Simulation summary

Q: What does PBE give for LiNiPO4 (space group Pnma) (remark: the highest polar mode's)?
A: The transverse optical phonon frequency at the Γ point is 1070 cm⁻¹.

Task: estimate the AM05 result for cubic spinel cadmium indate.
Answer: mean atomic volume 14 Å³/atom
As measured, it has a volume of 13.75 Å³/atom (diffraction).

Task: estimate the OFR2 result for pyrite-type nickel diselenide (space group No. 205).
Answer: length of lattice vector a 5.861 Å
In the lab, it shows a = 5.96 Å (pyrite).

Task: estimate the HSE06 result for La2S5Zr (space group No. 62).
Answer: length of lattice vector a 11.558 Å, lattice constant b 8.189 Å and c-axis lattice parameter 7.411 Å
In experiments on La2S5Zr (Pnma), a = 11.478, b = 8.201, c = 7.38 Å (100 K, diffraction, on the paper's own axes).